Ta3O7F (space group No. 65) by DD-r2SCANH with spin-orbit coupling => calculated band gap 3.7 eV
NaTlSe2 (space group No. 122) by HSE06 => calculated band gap 1.5 eV
TaIrSn (space group F-43m), start: r²SCAN by GW (G0W0 from r2SCAN) => calculated band gap 1.4 eV [experimental value: optical gap 2.4 eV (diffuse reflectance)]
RbPaS3 (space group No. 221) by HSE06 => calculated band gap 2.1 eV
BaLuCuSeS2 (space group No. 63) by HSE06 => calculated band gap 2.0 eV
Ca2NI (space group P63/mmc) by HSE06 => calculated band gap 3.4 eV
NiAs-type baria (space group No. 194) by r2SCANh => calculated band gap 3.6 eV [experimental value: BaO (phase not stated): band gap 3.8 eV (123 to 303 K)]
tetrasodium silicate (Na4SiO4) (space group No. 114) by HSE06 => calculated band gap 5.1 eV
BaIn2SiS6 (space group No. 9) by HSE06 => calculated band gap 3.4 eV
NaBC5 (space group No. 6), no spin by r²SCAN => calculated band gap 0.4 eV
CsMn2PSe (space group I4mm) by r2SCAN+rVV10 => calculated band gap 1.0 eV
zinc aluminum telluride (ZnAl2Te4) (space group No. 7) by HSE06 => calculated band gap 2.5 eV
HgTl2Te (space group No. 140), no spin by r²SCAN => calculated band gap 0.0 eV
Cs2TeSe4 (space group No. 63) by r²SCAN => calculated band gap 1.2 eV
AgTe3 (space group No. 14) by r²SCAN => calculated band gap 0.4 eV [experimental value: AgTe3 (phase not stated): band gap 0 eV (a metal, no gap)]
MgSiF6 (space group P312) by GW (G0W0 from r2SCAN) => calculated band gap 13.7 eV
CsCdAlTe3 (space group No. 1) by r²SCAN => calculated band gap 1.5 eV
Rb2LiVS4 (space group Fddd) by HSE06 => calculated band gap 2.6 eV
Al2VO4 (space group No. 65) by r2SCAN+U => calculated band gap 0.0 eV
KPbBr3 (space group Cmcm) by HSEsol => calculated band gap 4.0 eV
AgLuS2 (space group No. 109) by r²SCAN => calculated band gap 1.3 eV
Na2Sr2NI3 (space group R-3m) by HSE06 => calculated band gap 2.6 eV
alpha-pearl ash by an optimally tuned hybrid => calculated band gap 8.0 eV
lanthanum diselenide (LaSe2) (space group No. 14) by r²SCAN => calculated band gap 0.5 eV [experimental value: LaSe2 (P21/c): band gap 1.06 eV (film, optical transmission)]